beta′-RuNb, uniaxial [110] strain of +1% / DFT-PBEsol / cell parameter a: 3.038 angstrom / unit-cell edge length c: 3.356 angstrom / ρ_calc: 10.40 g/cm³ / mean nearest-neighbour distance: 2.713 angstrom / minimum distance from Ru to its nearest neighbors: 2.713 angstrom / distance from Ru to its farthest first-shell neighbor: 3.356 angstrom [measured: unstrained RuNb (β' martensite, tetragonal, P4/mmm): a = 3.11 Å (intermediate-temperature phase)]
Ni [Fm-3m] / EAM (force field) / longitudinal wave velocity of the polycrystalline aggregate: 5.671 km/s / aggregate shear-wave velocity V_S: 2.989 km/s / θ_D from elastic constants: 448.7 K [measured: longitudinal speed of sound = 6.04 km/s (polycrystal, 295 K), transverse speed of sound = 2.96 km/s (polycrystal, 293 K), Debye temperature = 375 K (fcc, mean value)]
V₂CaO₆ [No. 225], lattice fixed to that of CaTa₂O₆ / PBE+U / net magnetic moment μ: 0.00 μ_B/atom
ordered AlP₀.₅As₀.₅ [No. 160], -1.5% strain along [1-100], no Poisson relaxation / r2SCAN+D3(BJ) / calculated direct band gap: 2.535 eV
InTe [P-6m2] / HSE06@PBE / calculated energy gap: 0.72 eV [measured: InTe (tetragonal TlSe-type, I4/mcm): band gap = 0.4 eV (77 K, scanning tunnelling spectroscopy)]
TaSbO₅ [No. 107] / HSE06@PBE / calculated energy gap: 3.80 eV
cubic perovskite TaKO₃, (001) plane strained biaxially by +0.8% / DFT-PBEsol (remark: without LO-TO splitting) / top zone-centre optical mode: 534 cm^-1 [measured: unstrained TaKO3 (Pm-3m): highest zone-centre phonon = 543 cm⁻¹ (powder, 300 K, infrared reflectivity)]
Na2Mn2AsSb [P4mm] / PET-OMat-S (machine-learned potential) (remark: doubtful: it relaxed to a cell whose proportions differ from the given one's by over 8%) / cell volume per atom: 20.3 Å³/atom
AlBN₂ [No. 156], (0001) plane strained biaxially by +2% / DFT-PBEsol / calculated direct band gap: 4.736 eV
ordered Mg₀.₅Zn₀.₅O [No. 156], uniaxial [0001] strain of +1.2% / DFT-PBE (remark: without LO-TO splitting) / top zone-centre optical mode: 514 cm^-1
ordered InSe₀.₇₅S₀.₂₅ [No. 156] / PBE+D3(BJ) / m_h* (harmonic average over directions): 0.158 m_0
InS [No. 12], +3% (010) biaxial strain, out-of-plane dimension fixed / DFT (LDA) (remark: without LO-TO splitting) / top zone-centre optical mode: 278 cm^-1 [measured: unstrained InS (Pnnm): highest zone-centre phonon = 317.6 cm⁻¹ (single crystal, 300 K, Raman scattering)]
W₂RbO₆ [No. 227], (001) plane strained biaxially by +0.8% / DFT (LDA) / calculated energy gap: 0.00 eV
PdPt₂Co₃ [No. 123], uniaxial [110] strain of +1.6% / DFT-PBE / net magnetic moment μ: 1.11 μ_B/atom
VO₂(R), uniaxial [001] strain of -2% / DFT-PBEsol / DOS within ~0.2 eV of E_F: 0.523 states/eV per atom / spin polarization P close to the Fermi level: 69.71 % / maximum local spin moment: 0.945 μ_B / E_strain: 4.345 meV per atom / σ (uniaxial, tension positive): -6.744 GPa
BiTeCl, 2D sheet, +1.6% uniaxial strain along the shortest lattice vector / PBE+D3 / E_strain: 1.405 meV per atom / σ_2D (uniaxial, tensile positive): 0.462 N/m
Sc₂IrLi [No. 225] / DFT (LDA) / calculated energy gap: 0.00 eV
TiMo₂Ta₂C₅ [No. 139] / AM05 (remark: doubtful: it includes the strain energy of another functional's geometry) / formation enthalpy: -0.42 eV per atom
SnHfSr₂O₆ [No. 127] / DFT-PBE / electron band mass: 0.36 m_0
Pd2Ni2GeSi3 [Pm] / WC (remark: doubtful: it includes the strain energy of another functional's geometry) / formation enthalpy: -0.51 eV per atom
CaF2-type Al₂Pt, (001) plane strained biaxially by +2% / DFT-PBEsol / cell volume per atom: 17.5 Å³/atom [measured: unstrained Al2Pt (Fm-3m): volume = 17.20 Å³/atom (diffraction)]
Al6PAs3Sb2 [Pmm2], -1.2% uniaxial strain along [010] / HSE06@PBE / calculated direct band gap: 1.377 eV
RuTa3O8 [R-3] / DFT-r2SCAN / cell volume per atom: 10.5 Å³/atom
Sn₂CuAu [No. 58], uniaxial [001] strain of -1% / DFT-PBE / DOS within ~0.2 eV of E_F: 0.339 states/eV per atom / E_strain: 0.407 meV per atom / σ (uniaxial, tension positive): -0.482 GPa
SnInAu₂Ni [No. 156], external pressure of 4.5 GPa / WC / DOS within ~0.2 eV of E_F: 0.399 states/eV per atom
VMoS₂Te₂ [No. 156], uniaxial [1-100] strain of -0.75% / PBE+D3(BJ) / cell volume per atom: 20.3 Å³/atom
ordered Ga₀.₅In₀.₂₅Al₀.₂₅P [No. 156] / MS2 / calculated direct band gap: 1.380 eV
WNiO₄ [No. 13], ferromagnetically ordered / DFT-PBEsol / calculated energy gap: 0.32 eV [measured: WNiO4 (wolframite, P2/c): band gap = 2.97 eV]
ordered Al₀.₅Ga₁.₅O₃ [No. 146] / DFT (LDA) / calculated direct band gap: 3.661 eV [measured: Al0.5Ga1.5O3 (alloy, monoclinic beta, C2/m): band gap = 5.15 eV (film, XPS energy loss onset)]
Nb₇HfN₈ [No. 47] / vdW-DF-C09 / cell volume per atom: 10.7 Å³/atom
HfFe6Ga6 [Immm], +1.5% biaxial strain in the (001) plane / DFT (LDA) / cell parameter a: 4.936 angstrom / lattice parameter b: 8.235 angstrom / unit-cell edge length c: 8.285 angstrom / ρ_calc: 9.190 g/cm³ / mean nearest-neighbour distance: 2.471 angstrom / minimum distance from Fe to its nearest neighbors: 2.412 angstrom
MoSSe [P-6m2] / PBE+D3(BJ) / m_h* (harmonic average over directions): 0.788 m_0